{"formula": "GeICl", "sg": "P21/m", "xc": "r2SCAN", "mean atomic volume [Å^3/atom]": 37.1}
{"formula": "PbSb2O6-type CaSb₂O₆", "sg": "P3̄1m", "xc": "r2SCAN", "mean atomic volume [Å^3/atom]": 13.4, "lab value": "volume 13.27 Å³/atom (294 K, diffraction)"}
{"formula": "orthorhombic RaBaNi₂O₆", "sg": "Pmmn", "xc": "r2SCAN+U", "volumetric mass density [g/cc]": 7.04, "decomposition energy ΔEd (compound minus competing phases) [meV/atom]": 1}
{"formula": "hexagonal Ba₂PdSiC₆", "sg": "P6̄m2", "xc": "r2SCAN, from the optical spectrum", "Drude plasma frequency [eV]": 3.66}
{"formula": "cubic Th₃TlC", "sg": "Pm3̄m", "xc": "r2SCAN, from the optical spectrum", "Drude plasma frequency [eV]": 4.23}
{"formula": "zinc blende ZnS", "xc": "r2SCAN", "volumetric mass density [g/cc]": 4.13, "decomposition energy ΔEd (compound minus competing phases) [meV/atom]": -599, "E_coh [eV atom⁻¹]": 3.19, "lab value": "density 4.087 g/cm³ (cubic, 298 K), cohesive energy 609 kJ/mol (zinc blende)"}
{"formula": "LuGaF6", "sg": "R-3", "xc": "r2SCAN", "εs": 6.2}
{"formula": "monoclinic ThSn₂O₆", "sg": "C2/m", "xc": "r2SCAN", "volumetric mass density [g/cc]": 7.21, "E_coh [eV atom⁻¹]": 5.84}
{"formula": "Pr2Rh2Cd", "sg": "P4/mbm", "xc": "r2SCAN+rVV10", "mean atomic volume [Å^3/atom]": 22.6}
{"formula": "monoclinic Na₂TiO₃", "sg": "C2/c", "xc": "r2SCAN", "high-frequency dielectric constant": 3.06, "lowest zone-center optical phonon frequency [cm-1]": 150, "highest phonon frequency at Γ with the non-analytical term correction [cm-1]": 859, "lowest polar phonon frequency [cm-1]": 152, "static birefringence": 1.89}
{"formula": "hexagonal Cs₂Mo₃Te₃", "sg": "P6̄m2", "xc": "r2SCAN+rVV10", "total magnetic moment per atom [μ_B/atom]": 0.00}
{"formula": "hexagonal CaCu₂Al₃", "sg": "P6/mmm", "xc": "r2SCAN", "solar absorptance of a flat surface [%]": 36, "−ε′/ε″ (800 nm)": 0.04, "optical reflectance for 800 nm light [%]": 62, "light transmittance τv of a layer of thickness 10 nm under daylight illumination [%]": 19, "reflectivity difference ΔR between polarisations at λ = 800 nm [points]": 11, "intermediate principal plasma energy normalized to the largest": 1}
{"formula": "monoclinic BiHgO₂Br", "sg": "P2₁/m", "xc": "r2SCAN+D4", "closest approach in energy of the top valence band to the next lower band around the VBM [eV]": 0.37, "lowest hole effective mass in any crystal direction [m_0]": 1.37, "effective hole mass mh* along the direction of largest mass [m_0]": 5.80, "energy separation to the next band at the valence band maximum [eV]": 0.52, "average in-plane mh* [m_0]": 2.13}
{"formula": "triclinic CsSnTaS₅", "sg": "P1", "xc": "r2SCAN+rVV10", "heat of formation [eV atom⁻¹]": -1.01}
{"formula": "RbH", "sg": "Pm-3m", "xc": "HSE06", "calculated min. direct gap [eV]": 4.34, "lab value": "RbH (Fm-3m): optical gap 4.91 eV (at an unstated temperature, by optical transmission)"}
{"formula": "BaHfN2", "sg": "P4/nmm", "xc": "PBE", "energy separation to the next band at the valence band maximum [eV]": 0.00}
{"formula": "orthorhombic ordered ZnSiAs₁.₅P₀.₅", "sg": "Fmm2", "xc": "r2SCAN", "total magnetic moment per atom [μ_B/atom]": 0.00}
{"formula": "Rb2Cd3O4", "sg": "C2/c", "case": "temperature: 300, mass of: Rb, mass: 43.0", "xc": "Boltzmann equation in r2SCAN, with Rb's mass set to 43", "relative coherence contribution to the lattice thermal conductivity at 300 K (BTE, r2SCAN, one element's mass changed) [%]": 31, "Γ_4ph/Γ_total of heat-carrying phonons at 300 K (r2SCAN, BTE, mass of one element changed) [%]": 15, "κ-weighted median phonon MFP at 300 K with mass substitution on one element (Boltzmann transport, r2SCAN meta-GGA) [nm]": 4.4}
{"formula": "monoclinic Dy₃Sc₂S₆", "sg": "C2/m", "xc": "PBEsol", "mean atomic volume [Å^3/atom]": 20.5}
{"formula": "RbLi3Cl4", "sg": "C2/m", "xc": "r2SCAN+rVV10", "total magnetic moment per atom [μ_B/atom]": 0.00}
{"formula": "orthorhombic CsCeCuS₃", "sg": "Cmcm", "xc": "r2SCAN", "remark": "without LO-TO splitting", "highest optical phonon frequency at Γ [cm-1]": 320}
{"formula": "tetragonal AlTaO₄", "sg": "I4₁md", "case": "temperature: 300", "xc": "Boltzmann equation in PET-MAD, on a structure that the potential relaxed and DFT didn't", "direction-averaged lattice thermal conductivity at 300 K from the phonon BTE with a machine-learning interatomic potential [W/(m K)]": 10.47, "highest principal lattice thermal conductivity at 300 K from the Peierls–Boltzmann equation with a machine-learned force field [W/(m K)]": 13.25, "lowest principal lattice thermal conductivity (LTC) at 300 K from a phonon BTE calculation with a machine learning potential (MLP) [W/(m K)]": 9.08, "κph anisotropy ratio (max/min, 300 K, MLFF + BTE)": 1.46, "average isotopically pure lattice thermal conductivity at 300 K (BTE, machine-learning potential) [W/(m K)]": 10.47, "mode-averaged relative phonon linewidth ⟨Γ/ω⟩ (MLFF + BTE, 300 K) [%]": 1.9, "lab value": "AlTaO4 (C2/m): thermal conductivity 3.9 W/(m K) (polycrystal, 94.5% dense, 298 K, laser flash with DSC heat capacity)"}
{"formula": "ThNF", "sg": "R-3m", "case": "temperature: 300", "xc": "r2SCAN", "max. principal κL (300 K, BTE, r2SCAN) [W/(m K)]": 10.32, "lowest directional κL at 300 K (r2SCAN) [W/(m K)]": 4.70, "maximum-to-minimum directional phonon thermal conductivity ratio at 300 K from the r²SCAN functional": 2.2, "average LTC at 300 K excluding isotope scattering, from r2SCAN Boltzmann transport calculations [W/(m K)]": 8.44, "mode-averaged phonon linewidth normalized by frequency at 300 K with the r2SCAN meta-GGA [%]": 1.6, "Wigner coherence term as a fraction of the total lattice thermal conductivity at 300 K (r2SCAN, Boltzmann transport) [%]": 2}
{"formula": "monoclinic MgMnS₄", "sg": "P2₁/c", "xc": "time-dependent LDA", "position of the main maximum of −Im(1/ε) in TD-DFT [eV]": 20.0}
{"formula": "MgNiIn2", "sg": "Cmcm", "xc": "r2SCAN, for the best-conducting or the mean polarisation", "Epl of the lowest plasmon mode (best-conducting or average polarization) [eV]": 12.54}
{"formula": "PbBeGeO4", "sg": "I-4", "xc": "HSE06", "total magnetic moment per atom [μ_B/atom]": 0.00}
{"formula": "NaCuO", "sg": "I4/mmm", "xc": "r2SCAN", "remark": "without LO-TO splitting", "highest optical phonon frequency at Γ [cm-1]": 605}
{"formula": "tetragonal Mg₄Rh₂ZnSn", "sg": "P4̄m2", "xc": "r2SCAN+rVV10", "mean atomic volume [Å^3/atom]": 16.4}
{"formula": "NaSnN", "sg": "P63mc", "xc": "optB86b-vdW", "heat of formation [eV atom⁻¹]": -0.20}
{"formula": "KSeS", "sg": "I-42d", "xc": "HSE06", "calculated VBM–CBM gap [eV]": 2.17}
{"formula": "cubic Mg₂AgAu", "sg": "Fm3̄m", "xc": "r2SCAN, from the optical spectrum", "Drude plasma frequency [eV]": 8.35}
{"formula": "tetragonal ordered K₀.₅Na₀.₅B₅C", "sg": "I4mm", "case": "gap: G0W0, wavelength: 1550, thickness: 500", "xc": "r2SCAN with independent particles and G0W0's gap, at long wavelengths", "n(0) (IPA)": 2.35, "long-wavelength birefringence in the independent-particle approximation": 0.063}